Computed values

We ran r²SCAN on Tb5SnTe5 (C2/m) and found that its ħω_p (r²SCAN) is 2.68 eV, its electrical resistivity of a square nanowire 8 nm wide at 300 K (r2SCAN) is 57.0 μΩ cm, its ρ_ph(77 K) from Ziman's formula with r2SCAN is 6.94 μΩ cm, its Drude mean free time of electrons at 300 K from the r2SCAN functional is 19.3 fs, its temperature coefficient of resistivity (TCR) due to electron-phonon scattering at 300 K, calculated with r2SCAN is 0.347 % per K and its ρ_max/ρ_min over crystal directions in r2SCAN is 1.32. We ran r²SCAN on In5S5Cl (P21/m) and found that its calculated density is 4.76 g/cm³, its ΔE vs. competing phases is 7 meV atom⁻¹ and its cohesive energy E_c is 3.35 eV per atom. We ran Boltzmann equation in r2SCAN on orthorhombic LaScO3 (Pnma) and found that its off-diagonal fraction κ_OD/κ_L at 300 K (BTE, r2SCAN) is 8.54 %, its κ_L anisotropy (max/min) at 300 K from the r²SCAN phonon BTE is 1.17, its lattice thermal conductivity along the least conductive direction at 300 K (BTE, r2SCAN) is 4.71 W m-1 K-1, its average frequency-normalised phonon broadening at 300 K at the r2SCAN level is 2.6 % and its average κ_L at 300 K (BTE, r2SCAN) is 5.13 W m-1 K-1. We ran r²SCAN on ordered ZnSe0.8S0.2 (R3m) and found that its maximum directional lattice thermal conductivity at 300 K from the Boltzmann transport equation with r2SCAN is 15.65 W m-1 K-1. When MgNi2O4 (I41/amd) is calculated with r2SCAN+U, the r2SCAN+U BTE phonon MFP at 50% thermal conductivity accumulation at 300 K is 78.5 nm, the Γ_4ph/Γ_total of heat-carrying phonons at 300 K (r2SCAN+U, BTE) is 2.3 % and the r2SCAN+U isotope effect P = κ_pure/κ_nat − 1 on the lattice thermal conductivity at 300 K is 1.92 %. When La2O (P4/mmm) is calculated with r2SCAN+rVV10, the calculated density is 7.16 g/cm³, the ΔE vs. competing phases is 30 meV atom⁻¹, the cohesive energy E_c is 5.83 eV per atom and the DOS at E_F is 0.97 per eV per atom. When Y2SbTe (R-3m) is calculated with r²SCAN, the mean atomic volume is 30 Å3/atom. We ran Boltzmann equation in r2SCAN+rVV10, with Li's mass set to 63.5 on Li2SiSe3 (Cc) (temperature: 300, mass of: Li, mass: 63.5) and found that its relative coherence contribution to the lattice thermal conductivity at 300 K (BTE, r2SCAN, one element's mass changed) is 9.20 %, its four-phonon contribution to the total scattering rate of heat-carrying phonons at 300 K with one element's mass modified (BTE, r2SCAN) is 12.0 %, its mean free path Λ_50 at which the normalized cumulative κ_lat reaches 0.5 (r²SCAN BTE, one element's mass modified, T = 300 K) is 50.9 nm, its lattice thermal conductivity along the a axis at 300 K from the Boltzmann transport equation in r2SCAN with the atomic mass of one element changed is 1.54 W m-1 K-1, its b-axis lattice thermal conductivity at 300 K (BTE, r2SCAN) with the atomic mass of one element changed is 1.69 W m-1 K-1 and its phonon thermal conductivity in the c direction at 300 K from the BTE with r2SCAN force constants and one element assigned a different mass is 2.04 W m-1 K-1. We ran AMSET without the carriers' screening of phonons (r2SCAN's bands fitted to HSE06's, with spin-orbit coupling) on Rb4P2Se9 (C2/c) and found that its μ_h (AMSET, 600 K) is 0.0 cm²/Vs, its (S²σ)_max for hole doping (AMSET, T = 600 K) is 0.3 μW/(cm K²), its p-type Seebeck coefficient S (10¹⁹ cm⁻³, 600 K, AMSET) is 545 μV/K, its p-type zT_max at 600 K for an assumed κ_lat is 0.02, its AMSET-calculated p-type mobility at 600 K along the axis with the second-highest mobility is 0.0 cm²/Vs and its hole POP scattering rate at 600 K (undoped crystal) is 1248.9 per ps. We ran r2SCAN, of the electrons alone, at long wavelengths on ZnGa3ON3 (Pmn21) and found that its birefringence is 0.043 and its refraction index is 2.265. When half-Heusler HfPtSn is calculated with r2SCAN+rVV10, the mean atomic volume is 21 Å3/atom. Measurements on HfPtSn (F-43m) find a volume of 20.94 Å³/atom (diffraction). We ran r²SCAN on Sc3AsS2 (C2/m) (spin-orbit: if heavy) and found that its α²F-weighted log-average phonon energy from r2SCAN, including any correction for SOC is 21.4 meV, its defect-free London length λ_L calculated with r2SCAN, including the spin-orbit correction if any is 47 nm, its intrinsic coherence length ξ_0 (r²SCAN, SOC-corrected where applicable) is 893 nm, its r2SCAN λ⟨ω²⟩ with spin-orbit correction where applied is 244 meV² and its thermodynamic critical field H_c at 0 K is 6 mT. When Cu2CdSiS4 (I-42m) is calculated with r2SCANh, the calculated energy gap is 2.1 eV. In the lab, Cu2CdSiS4 (orthorhombic, Pmn21) shows a band gap of 2.45 eV. We ran r²SCAN on Ba2Pt3 (Cmce) and found that its calculated density is 11.31 g/cm³, its ΔE vs. competing phases is -28 meV atom⁻¹, its cohesive energy E_c is 5.13 eV per atom and its DOS at E_F is 0.26 per eV per atom. When PtZn3 (I4/mmm) is calculated with r2SCAN, Reuss's bound at 300 K, the B_R (300 K, r2SCAN) is 141.0 GPa. When TiTaC2 (R-3m) is calculated with r²SCAN, the shear modulus is 223 GPa and the Young's modulus of elasticity is 536 GPa. We ran r2SCAN, with independent particles on LuFe4Al8 (I4/mmm) and found that its optical constant k of the film at 248 nm is 2.65 and its real part of the film's complex refractive index at 248 nm is 2.28. When zircon-type TiSiO4 (temperature: 300, mass of: Ti, mass: 178.5) is calculated with Boltzmann equation in r2SCAN, with Ti's mass set to 178.5, the directionally averaged κ_L at 300 K from the r2SCAN phonon BTE with one element's mass altered is 7.30 W m-1 K-1, the maximum directional κ_L at 300 K from the r2SCAN phonon Boltzmann transport equation with one element's mass modified is 7.42 W m-1 K-1, the κ_lat along the lowest-conductivity axis (T = 300 K, BTE, r²SCAN, mass of one atomic species changed) is 7.07 W m-1 K-1, the ratio of maximum to minimum directional lattice thermal conductivity at 300 K from the Boltzmann transport equation with r2SCAN and an altered atomic mass for one element is 1.05, the κ_lat (avg., isotopically pure, 300 K, r2SCAN-BTE, mass of one element modified) is 7.38 W m-1 K-1 and the average phonon linewidth-to-frequency ratio at 300 K from the r2SCAN Boltzmann transport equation with the mass of one element modified is 2.17 %. When beta-HgCrO4 is calculated with r²SCAN, the bulk modulus B_0 is 49 GPa. When Ag8Sn3 (C2/m) is calculated with r²SCAN, the formation enthalpy is 0.1 eV per atom. We ran HSEsol on CdIn3AsTe4 (P1) and found that its formation enthalpy is -0.4 eV per atom. When cubic ZrW2O8 (P213) is calculated with r2SCANh, the formation enthalpy is -2.6 eV per atom. When the Ag5Au4Sn(02-1) surface (P-1) is calculated with r²SCAN, the E_vac − E_F is 4.7 eV. When Li3MgAu2 (C2/m) is calculated with r2SCAN, intrinsic part, bands filled at 300 K, the SHC for spin along the spin-current direction (r2SCAN) is 133 ħ/e S/cm and the spin Hall conductivity σ_SH from the r2SCAN meta-GGA is 46 ħ/e S/cm. When ordered Cd0.8Zn0.2Te (R3m) is calculated with Boltzmann equation in r2SCAN, the off-diagonal fraction κ_OD/κ_L at 300 K (BTE, r2SCAN) is 2.88 %, the κ_L anisotropy (max/min) at 300 K from the r²SCAN phonon BTE is 1.07, the lattice thermal conductivity along the least conductive direction at 300 K (BTE, r2SCAN) is 3.63 W m-1 K-1, the average frequency-normalised phonon linewidth at 300 K (Boltzmann transport, r2SCAN) is 2.35 % and the lattice thermal conductivity (κ_xx + κ_yy + κ_zz)/3 at 300 K in r2SCAN is 3.79 W m-1 K-1. When BaMnTeO6 (P-31c) is calculated with r²SCAN, the calculated density is 5.25 g/cm³, the ΔE vs. competing phases is -66 meV atom⁻¹ and the cohesive energy E_c is 4.77 eV per atom. We ran r²SCAN on sellaite (MgF2) and found that its maximum directional lattice thermal conductivity at 300 K from the Boltzmann transport equation with r2SCAN is 29.82 W m-1 K-1. When alpha-NaFeO2 (R-3m) is calculated with Boltzmann equation in r2SCAN+U (remark: without scattering by spins), the lattice thermal conductivity anisotropy κ_max/κ_min at 300 K (r2SCAN+U, BTE) is 1.85, the lowest directional κ_L at 300 K (r2SCAN+U, phonon BTE) is 7.44 W m-1 K-1 and the average lattice thermal conductivity at 300 K (r2SCAN+U) is 11.68 W m-1 K-1. We ran r2SCAN+rVV10 on ScIn2Te4 (R-3m) and found that its calculated energy gap is 0.0 eV. When Zn3SeS2 (Imm2) (temperature: 300) is calculated with r²SCAN, the lattice thermal conductivity along the c axis at 300 K (BTE, r2SCAN) is 20.50 W m-1 K-1. When Li4PbMnO6 (C2/c) is calculated with r2SCAN+U, the highest magnetic moment on any atom is 2.66 Bohr magnetons, the magnetic polarization J is 0.00 T and the lowest energy among non-FM spin configurations, referenced to FM is -6 meV per magnetic atom. We ran Boltzmann equation in r2SCAN+rVV10 on Sr5Bi2Te2S6 (P-3m1) and found that its off-diagonal fraction κ_OD/κ_L at 300 K (BTE, r2SCAN) is 6.22 %, its κ_L anisotropy (max/min) at 300 K from the r²SCAN phonon BTE is 4.24, its lattice thermal conductivity along the least conductive direction at 300 K (BTE, r2SCAN) is 0.81 W m-1 K-1, its average frequency-normalised phonon linewidth at 300 K (Boltzmann transport, r2SCAN) is 1.48 % and its average κ_L at 300 K (BTE, r2SCAN) is 2.57 W m-1 K-1.